Compound, Symmetry, System, measured, Functional, Result
titanium trisulphide, "P21/m, no. 11", -, "a = 4.948, b = 3.379, c = 8.748 Å (single crystal, single-crystal X-ray diffraction, on the paper's own axes), density 3.25 g/cm³ (x-ray)", PBE+D3(BJ), lattice constant a 4.898 Å; lattice constant b 3.373 Å; lattice constant c 8.668 Å; density 3.366 g/cm³; mean distance to the nearest neighbour 2.247 Å; β of the conventional cell 97.14 °
Cs4PF, "Pmn21, no. 31", -, -, DFT-PBEsol, lattice constant a 5.658 Å; lattice constant b 8.656 Å; lattice constant c 10.70 Å; density 3.685 g/cm³; mean distance to the nearest neighbour 3.006 Å; shortest distance between two atoms 2.837 Å
Ca6Pb2NSe, Fm-3m, -, -, DFT-PBEsol, lattice constant a 10.27 Å
Na3AlGeSe, Cc, -, -, DFT-PBEsol, lattice constant a 9.338 Å; lattice constant b 13.76 Å; lattice constant c 6.122 Å
Ga2AlAs2Sb, "I-4m2, no. 119", -, -, DFT-PBE, lattice constant a 4.185 Å; lattice constant c 17.63 Å; density 4.712 g/cm³; mean distance to the nearest neighbour 2.536 Å; shortest distance between two atoms 2.507 Å
Zn2SeTe, "R3m, no. 160", -, -, DFT (r2SCAN), lattice constant a 4.170 Å; lattice constant c 20.39 Å
Zn5S4Se, "R3m, no. 160", "Li_Zn defect (site 2 of 5), 5% Li-doped", -, DFT-PBE, lattice constant a 3.864 Å; lattice constant c 47.94 Å; mean distance from the doped site to its 4 nearest neighbours 2.422 Å; change in volume per atom -0.436 %
AlGaZnO4, Imma, -, -, DFT (r2SCAN), lattice constant a 5.760 Å; lattice constant b 5.835 Å; lattice constant c 8.220 Å